Computed values

We ran PET-MAD-S 1.6 (machine-learned potential) on ordered CdS0.5Te0.5 (space group #156) (P3m1 ordered phase, 12% dissimilar pairs) and found that its volume per atom is 30 Å3/atom. When Ir (under 10 GPa) is calculated with PBEsol, the volume per atom is 14 Å3/atom. In experiments on Ir (Fm-3m) at ambient pressure, the volume is 14.15 Å³/atom (diffraction). We ran PBEsol on AlIn3N2Sb2 (space group #25) ([010] axis strained uniaxially by -2.4%) and found that its volume per atom is 22 Å3/atom. When collapsed tetragonal Fe2CaAs2 is calculated with PBEsol, the volume per atom is 16 Å3/atom. When In5GaN6 (space group #156) (biaxial ε∥ = -1.5%, (11-20) plane) is calculated with PBE, the volume per atom is 15 Å3/atom. When monoclinic MnLi2O3 (under 6 GPa) is calculated with LDA, the volume per atom is 7 Å3/atom. Experimentally, MnLi2O3 (C2/m) at ambient pressure has a volume of 8.24 Å³/atom (diffraction). We ran PBE on SnSi2 (space group I4/mmm) and found that its volume per atom is 20 Å3/atom. We ran rev-vdW-DF2 on GeSc4Te7 (space group #164) and found that its volume per atom is 29 Å3/atom. We ran PBEsol on Ti2ZrPb3O9 (space group #6) and found that its volume per atom is 13 Å3/atom. We ran MEAM (force field) on CuCo (space group #194) (biaxial ε∥ = +0.5%, (0001) plane) and found that its volume per atom is 12 Å3/atom. When ZrPbBr6 (space group #149) is calculated with LDA, the volume per atom is 32 Å3/atom. When GaN (under 9 GPa) is calculated with Stillinger-Weber (force field), the volume per atom is 11 Å3/atom. In experiments on GaN (P63mc) at ambient pressure, the volume is 11.52 Å³/atom (diffraction). We ran PBE on ordered Mg0.5Zn0.5O (space group #31) and found that its volume per atom is 12 Å3/atom. When ordered Si0.125Ge0.875 (space group #25) is calculated with LDA, the volume per atom is 21 Å3/atom. We ran PET-MAD-S 1.6 (machine-learned potential) on B1 InAs and found that its volume per atom is 23 Å3/atom. Experimentally, InAs (F-43m) has a volume of 27.79 Å³/atom (diffraction). We ran MACE-MPA-0 (machine-learned potential) on GaInY2O6 (space group #187) ([11-20] axis strained uniaxially by +2%) and found that its volume per atom is 14 Å3/atom.